DFT results

We ran r²SCAN+rVV10 on Mo₃SeTe₇W (space group No. 156) and found that its lattice parameter along the a axis is 3.511 Å and its lattice parameter c is 28.10 Å.
When Cd_Bi in a sheet of BiSbSeTe₂ (1 out of 4) is calculated with HSEsol (remark: doubtful), the workfunction is 5.4 eV.
We ran DFT-PBE on Vac_O[0] (site 1 of 2) in AlGa₃O₆ (space group No. 146) (40-site supercell, all Δμ = 0 relative to the elemental phases) (remark: doubtful: it includes the strain energy of another functional's geometry) and found that its formation energy E_f is 4.9 eV.
We ran DFT-PBE on the (100) surface of θ-Al2O3 (space group C2/m) (11.6 Å film) and found that its CBM depth below vacuum is 2.7 eV. Experiment gives Al2O3 (phase not stated) an electron affinity of 1.92 eV.
When Al₂GaInO₆ (space group No. 8) is calculated with PW91, the mean atomic volume is 11 Å³/atom.
When the rutile O₂Ti(110) surface (film 6.5 angstroms in thickness) is calculated with DFT (LDA), the CBM depth below vacuum is 5.5 eV. Experimentally, O2Ti (rutile, P42/mnm) has an electron affinity of 4 eV.
When MgZn2-type Al₂Hf is calculated with DFT-PBEsol, the lattice parameter along the a axis is 5.209 Å and the lattice parameter c is 8.640 Å. In the lab, Al2Hf (P63/mmc) shows a = 5.25, c = 8.68 Å.
We ran DFT-PBE on the beta-N₄Si₃(0001) surface (film 4.4 angstroms in thickness) and found that its CBM depth below vacuum is 4.6 eV. Measurements on N4Si3 (amorphous) find an electron affinity of 2.1 eV.
We ran DFT-PBEsol on the Ni₃Sb₂Sn₂(001) surface (space group No. 12) (film 5.1 angstroms in thickness) and found that its average nearest-neighbor distance is 2.520 Å, its extent of the slab's atomic coordinates along the surface normal is 3.022 Å and its closest atom–atom distance is 2.494 Å.
When the AlGaN₃Sc(010) surface (space group No. 44) (film 8.7 angstroms in thickness) is calculated with DFT-r2SCAN (remark: doubtful: it includes the strain energy of another functional's geometry), the specific surface energy is 1.1 J/m².
We ran DFT-PBE on MgO₂Zn (space group No. 166) and found that its lattice parameter along the a axis is 3.042 Å, its lattice parameter c is 14.81 Å, its density is 5.108 g/cm3, its average nearest-neighbor distance is 2.135 Å and its closest atom–atom distance is 2.122 Å.
We ran DFT (LDA) on Vac_As[0] (site 1 of 3) in AsB₂N (space group No. 6) (24-site supercell, all Δμ = 0 relative to the elemental phases) (remark: doubtful: it includes the strain energy of another functional's geometry) and found that its formation energy E_f is 3.2 eV.
When Ge₂SSe (space group No. 11) is calculated with HSE06@PBE, the calculated direct gap E_g,dir is 1.676 eV. Experimentally, Ge2SSe (alloy, Pnma) has a smallest direct gap of 1.38 eV (polarised absorption and photoreflectance).
We ran SevenNet-l3i5 (machine-learned potential) on Al₅AsGaSb₅ (space group No. 6) and found that its enthalpy of formation is -0.2 eV per atom.
We ran PET-OMat-S (machine-learned potential) on the CSi₂(112̄0) surface (space group No. 156) (film 6.4 angstroms in thickness) and found that its specific surface energy is 1.3 J/m².
We ran DFT (LDA) on the GaN₃Sc₂(001) surface (space group No. 139) (film 13.2 angstroms in thickness) (remark: doubtful: it includes the strain energy of another functional's geometry) and found that its specific surface energy is 1.3 J/m².
When the zinc-blende GaP(110) surface (film 7.7 angstroms in thickness) is calculated with HSE06@PBE, the valence band maximum below the vacuum level is 5.8 eV. When it is measured, the ionisation energy is 6.01 eV ((110) face).
We ran DFT-PBE on a neutral P vacancy (site 1 of 3) in In2Al3P5 (space group Cm) (30-atom cell) (remark: doubtful: the moment doesn't fit the electron count, so bands are partly filled on this k-mesh) and found that its net magnetic moment of the simulation cell (spin only) is 0.654 Bohr magnetons and its largest local spin magnetic moment μ_spin is 0.043 Bohr magnetons.
When the CuGa₂N₄Si(112̄0) surface (space group No. 187) (film 8.0 angstroms in thickness) is calculated with DFT-PBE, the DOS within ~0.2 eV of E_F is 0.210 states/eV per atom.
We ran DFT-PBEsol on the NiSnZr half-Heusler(110) surface (film 6.4 angstroms in thickness) and found that its workfunction is 4.2 eV.
We ran optB88-vdW on LaPt₅ (space group No. 191) and found that its DOS within ~0.4 eV of E_F is 0.704 states/eV per atom.
We ran optB88-vdW on Ge₂Sb₄Se₃Te₅ (space group No. 8) and found that its enthalpy of formation is -0.2 eV per atom.
When the As₄Ga₄InSb(112̄0) surface (space group No. 160) (film 8.3 angstroms in thickness) is calculated with PBE+D3(BJ), the CBM depth below vacuum is 3.8 eV.
We ran optB88-vdW on Si substituting for Sb (site 2 of 2) in a sheet of GeSb2Te4 (25% Si) (remark: doubtful) and found that its workfunction is 4.7 eV.